| Formula | Symmetry | Functional | Remark | Result | experiment |
|---|---|---|---|---|---|
| tetragonal Al6Fe5 | I4/mmm | r²SCAN | - | largest atomic moment 2.23 μB; magnetisation 0.00 T; size of the spin polarisation at Fermi level 0.00 %; lead of parallel spins over the best other order -62 meV per magnetic atom | - |
| tetragonal Al8Fe4Ce | I4/mmm | r²SCAN | - | largest atomic moment 2.13 μB; magnetisation 0.02 T; size of the spin polarisation at Fermi level 1 % | - |
| Cu3ZnV4O14 | P1 | r2SCAN+U | - | largest atomic moment 0.67 μB; magnetisation 0.04 T; lead of parallel spins over the best other order -10 meV per magnetic atom | - |
| monoclinic Cu2MgP2O8 | P21/c | r2SCAN+U | - | largest atomic moment 0.73 μB; magnetisation 0.00 T; lead of parallel spins over the best other order -3 meV per magnetic atom | - |
| trigonal HfScN | P3m1 | r²SCAN | the magnetic order is undecided | largest atomic moment 0.11 μB; magnetisation 0.08 T; size of the spin polarisation at Fermi level 55 % | - |
| tetragonal CoNd5Te2 | I4/mcm | r²SCAN | 4f moments left out | largest atomic moment 1.58 μB; magnetisation 0.14 T; size of the spin polarisation at Fermi level 34 %; lead of parallel spins over the best other order 16 meV per magnetic atom | - |
| orthorhombic CoCs2O3 | Cmce | r2SCAN+U | - | largest atomic moment 2.84 μB; magnetisation 0.00 T; lead of parallel spins over the best other order -243 meV per magnetic atom | - |
| cubic Co3Fe13 | Pm-3m | r²SCAN | - | largest atomic moment 2.83 μB; magnetisation 2.51 T; size of the spin polarisation at Fermi level 44 %; lead of parallel spins over the best other order 87 meV per magnetic atom | - |
| trigonal V2SnO6 | P-31m | r²SCAN | - | largest atomic moment 0.77 μB; magnetisation 0.25 T; lead of parallel spins over the best other order 19 meV per magnetic atom | - |
| tetragonal Ga3Mn2 | I4/mmm | r²SCAN | - | largest atomic moment 3.29 μB; magnetisation 0.00 T; size of the spin polarisation at Fermi level 0.00 %; lead of parallel spins over the best other order -35 meV per magnetic atom | - |
| monoclinic Co2Ho3Ge4 | C2/m | r²SCAN | 4f moments left out | largest atomic moment 1.16 μB; magnetisation 0.00 T; size of the spin polarisation at Fermi level 0.00 %; lead of parallel spins over the best other order -18 meV per magnetic atom | - |
| tetragonal MnNb2B2 | P4/mbm | r²SCAN | - | largest atomic moment 2.30 μB; magnetisation 0.00 T; size of the spin polarisation at Fermi level 0.00 %; lead of parallel spins over the best other order -14 meV per magnetic atom | - |
| tetragonal Ni2Ca3O6 | I4/mmm | r²SCAN | - | largest atomic moment 0.78 μB; magnetisation 0.00 T; size of the spin polarisation at Fermi level 0.00 %; lead of parallel spins over the best other order -11 meV per magnetic atom | - |
| orthorhombic MnBa2Te3 | Pnma | r2SCAN+rVV10 | - | largest atomic moment 4.30 μB; magnetisation 0.00 T; lead of parallel spins over the best other order -33 meV per magnetic atom | - |
| full-Heusler SnMnPd2 | - | r²SCAN | - | largest atomic moment 4.21 μB; magnetisation 0.78 T; size of the spin polarisation at Fermi level 10 % | ordered moment = 4.23 μB (for Mn, magnetic and neutron diffraction study), saturation moment per atom = 1.05 μB (ground state) |
| tetragonal Mo2TaO6 | P42/mnm | r2SCAN+rVV10 | - | largest atomic moment 0.98 μB; magnetisation 0.00 T; size of the spin polarisation at Fermi level 0.00 %; lead of parallel spins over the best other order -82 meV per magnetic atom | - |